C2H2N4O12 (P21/c)
functional: HSE06+D3(BJ)
electron band mass: 6.72 m₀

C14H22CuN4 (P-1), pressurized to 0.5 GPa
functional: r2SCAN+D3(BJ)-ATM
remark: doubtful: the cell isn't fully relaxed
net spin moment: 0.02 μ_B/atom

MoFe2B4 (Immm)
functional: DFT-PBEsol
lattice parameter a: 2.959 Å
lattice constant b: 3.060 Å
lattice constant c: 12.49 Å
volumetric mass density: 7.370 g/cm^3
average nearest-neighbor distance ⟨dNN⟩: 1.929 Å
experimental value: a = 2.984, b = 3.128, c = 12.7 Å (diffraction, on the paper's own axes)

silver aluminum selenide (P3m1)
functional: DFT (r2SCAN)
directionally averaged hole effective mass (harmonic mean): 0.536 m₀

MoTa4S10 (R3m), same cell size and shape as Ta4MoSe10
functional: r2SCAN+rVV10
average nearest-neighbor distance ⟨dNN⟩: 2.493 Å
⟨d⟩ from the S site to its 3 NNs: 2.494 Å

AlIn6Sb7 (R3m)
functional: r2SCAN50
calculated band gap Eg: 2.23 eV

arsenic trichloride (P21/c), pressurized to 8 GPa
functional: evGW0@PBEsol
calculated minimum vertical band gap: 4.354 eV

IrCoGeSi3 (R3m)
functional: DFT (LDA)
remark: doubtful: it includes the strain energy of another functional's geometry
formation energy from the elements: -0.42 eV atom⁻¹

CoPdFe6Pt2Ni6 (Cm)
functional: PET-OMat-S (machine-learned potential)
lowest zone-center optical phonon frequency (negative if imaginary): 107.0 cm^-1

Ba7GaBi2O2 (I4/mmm)
functional: MACE-MPA-0 (machine-learned potential)
remark: without LO-TO splitting
maximum zone-center phonon frequency (no LO-TO splitting): 181 cm^-1

C16H11BrO (P1)
functional: rVV10
calculated minimum vertical band gap: 2.092 eV

Ba2MnNiAs2N (P1), spins parallel
functional: DFT-PBEsol
atomic volume: 20.3 Å3/atom

ordered In0.5Al0.5As0.25Sb0.75 (Fmm2)
functional: hybrid DFT (HSE06)
calculated band gap Eg: 1.04 eV

NbTiCrN3 (I4mm)
functional: SevenNet-0 (machine-learned potential)
remark: not the ground state
single-crystal elastic constant C44: 47.94 GPa
Hill-averaged Poisson ratio: 0.362
polycrystalline longitudinal sound velocity: 7.803 km/s
S-wave velocity of the polycrystalline material: 3.631 km/s
θD from elastic constants: 566.1 K

PbIn2SnO6 (R-3)
functional: DFT-PBEsol
remark: doubtful
directionally averaged hole effective mass (harmonic mean): 1.377 m₀

CdCaPH (R-3m)
functional: AM05
electron band mass: 0.48 m₀

ScO2 (C2/m), +1.2% biaxial strain in the (001) plane
functional: HSE12
calculated minimum vertical band gap: 6.008 eV
directionally averaged hole effective mass (harmonic mean): 1.639 m₀
E(ε) − E(0): 2.988 meV/atom
mean in-plane stress σ∥ (positive = tensile): 3.752 GPa

fluorite-type silica (Fm-3m)
functional: rev-vdW-DF2
calculated band gap Eg: 1.76 eV
experimental value: SiO2 (phase not stated): band gap 9.0 eV (300 K)

Sn3PdP4 (Pmm2)
functional: hybrid DFT (HSE06)
average DOS within approximately ±0.4 eV of the Fermi level: 0.200 states/eV per atom

HgGaF5 (Immm)
functional: DFT (r2SCAN)
electron band mass: 0.44 m₀

C14H14N4O4 (P-1)
functional: HSE06+D3(BJ)
remark: doubtful
electron band mass: 3.06 m₀

BiAlTe (Pnma)
functional: PBEsol+D3
remark: doubtful: it includes the strain energy of another functional's geometry
formation energy from the elements: -0.18 eV atom⁻¹

PtMgO3 (P6322)
functional: DFT-PBEsol
atomic volume: 11.5 Å3/atom

InS (P-3m1)
functional: rev-vdW-DF2
atomic volume: 26.5 Å3/atom
experimental value: InS (Pnnm): volume 23.29 Å³/atom (diffraction)